Calculated properties

- trigonal MoSeTe (space group P-3m1), freestanding sheet, 3 monolayers: LDA calculated smallest direct gap 1.256 eV
- wurtzite magnesium telluride (space group P63mc): HSE calculated smallest direct gap 3.279 eV; vs measured: band gap = 3.49 eV (β, wurtzite, direct)
- 2H-SiGe, (11-20) surface plane, 7.8 Å slab, dangling bonds saturated with H: GGA-PBEsol calculated smallest direct gap 2.065 eV
- InGaPAs (space group Cm): HSE06@PBE calculated smallest direct gap 0.845 eV
- α-quartz SiO2 (space group P3221), (0001) surface, 9.1 Å film: HSE calculated smallest direct gap 5.545 eV; vs measured: bulk SiO2 (P42/mnm): optical gap = 8.75 eV (single crystal, 290 K, optical absorption threshold)
- germanium, (111) surface plane, 16.6 Å slab, dangling bonds saturated with H: HSE calculated smallest direct gap 0.840 eV
- rhombohedral potassium lutetium tetrafluoride (space group R-3m), (11-20) surface plane, film 7.7 angstroms in thickness: HSE06@PBE calculated smallest direct gap 8.844 eV
- monoclinic silver carbonate (space group P21/m), (001) surface plane, film 15.0 angstroms in thickness: HSE06@PBE calculated smallest direct gap 2.232 eV
- alpha-tin monoxide (space group P4/nmm), freestanding sheet, 3 monolayers: PBE+D3(BJ) calculated smallest direct gap 1.943 eV; vs measured: bulk SnO (P4/nmm): smallest direct gap = 2.27 eV
- cadmium telluride, (10-10)-oriented film, about 12 Å thick, with selenium in place of the outermost tellurium: PBE0@PBE calculated smallest direct gap 2.399 eV
- α-magnesium chloride, freestanding sheet, 4 monolayers: HSE06@PBE calculated smallest direct gap 7.123 eV; vs measured: bulk MgCl2 (R-3m): band gap = 9.2 eV
- hafnium oxide, (100)-oriented film, film thickness ~10 Å: HSE06@PBE calculated smallest direct gap 5.925 eV
- monoclinic Tl3AsSe2S (space group Cm), (010) surface plane, film 14.4 angstroms in thickness: HSE06@PBE calculated smallest direct gap 1.609 eV
- 2H-gallium(II) sulfide, freestanding sheet, 2 monolayers: HSE06@PBE calculated smallest direct gap 3.042 eV; vs measured: bulk GaS (P63/mmc): smallest direct gap = 2.79 eV (powder, diffuse reflectance)
- trigonal Mg2PCl (space group P3m1), (11-20) surface plane, film 5.9 angstroms in thickness: HSE06@PBE calculated smallest direct gap 1.888 eV
- rhombohedral ZnMgO2 (space group R3m), (11-20) surface plane, film 4.9 angstroms in thickness: HSE06@PBE calculated smallest direct gap 3.916 eV; vs measured: ZnMgO2 (alloy, P63mc): band gap = 4.5 eV (film)
- tetragonal Zn4CdSe5 (space group I-4m2): optB88-vdW calculated smallest direct gap 0.833 eV; vs measured: Cd0.2Zn0.8Se (alloy, zincblende, F-43m): band gap = 2.37 eV (film, 300 K, spectroscopic ellipsometry)
- potassium iodide, (001)-oriented film, film thickness ~11 Å: HSE06@PBE calculated smallest direct gap 4.808 eV
- HfGeO4 (space group Cmmm): GGA-PBEsol calculated smallest direct gap 1.428 eV
- trigonal GaCaGeH (space group P3m1), (11-20) surface plane, film 8.3 angstroms in thickness: HSE06@PBE calculated smallest direct gap 1.193 eV
- lead sulfide, (001)-oriented film, film thickness ~12 Å: r2SCAN+rVV10 calculated smallest direct gap 1.517 eV
- monoclinic ScInO3 (space group C2/m), (100) surface plane, film 17.5 angstroms in thickness: vdW-DF-C09 calculated smallest direct gap 2.015 eV
- β-Si3N4 (space group P63/m), (0001) surface, 7.3 Å film: GGA-PBE calculated smallest direct gap 1.919 eV; vs measured: bulk Si3N4 (Fd-3m): band gap = 4.85 eV (powder, soft X-ray emission and absorption)
- monoclinic GaAlAg2As2I2 (space group C2), (100) surface plane, film 12.3 angstroms in thickness: r²SCAN calculated smallest direct gap 1.250 eV
- monoclinic MoWS2Se2 (space group Cm), freestanding sheet, 1-layer: r2SCAN+D3(BJ) calculated smallest direct gap 1.632 eV; vs measured: MoWS2Se2 (alloy, P63/mmc): optical gap = 1.74 eV (nanostructure, UV-Vis absorbance)
- InGaSe2 (space group P-3m1), sheet, 2 layers: HSE06@PBE calculated smallest direct gap 1.761 eV
- monoclinic Y2LiNaSe4 (space group C2/m), (010) surface plane, film 4.1 angstroms in thickness: HSE06@PBE calculated smallest direct gap 3.820 eV
- vacancy-ordered double perovskite Cs2SnCl6 (space group Fm-3m), (110) surface, 7.3 Å film: HSE06@PBE calculated smallest direct gap 4.325 eV; vs measured: bulk Cs2SnCl6 (vacancy-ordered double perovskite, Fm-3m): band gap = 3.9 eV
- chalcopyrite silver gallium sulfide, (110) surface plane, film 6.0 angstroms in thickness: r²SCAN calculated smallest direct gap 2.381 eV; vs measured: bulk AgGaS2 (chalcopyrite, I-42d): band gap = 2.6 eV (direct, approximate)
- monoclinic GaIn3Se3S (space group Cm), freestanding sheet, 1-layer: HSEsol calculated smallest direct gap 2.590 eV
- trigonal Cd2BaSb2 (space group P-3m1), (10-11) surface plane, film 3.7 angstroms in thickness: GGA-PBEsol calculated smallest direct gap 1.006 eV
- silver indium telluride chalcopyrite, (110) surface plane, film 4.5 angstroms in thickness: HSE06@PBE calculated smallest direct gap 2.327 eV; vs measured: bulk AgInTe2 (I-42d): smallest direct gap = 1.12 eV (300 K, absorption)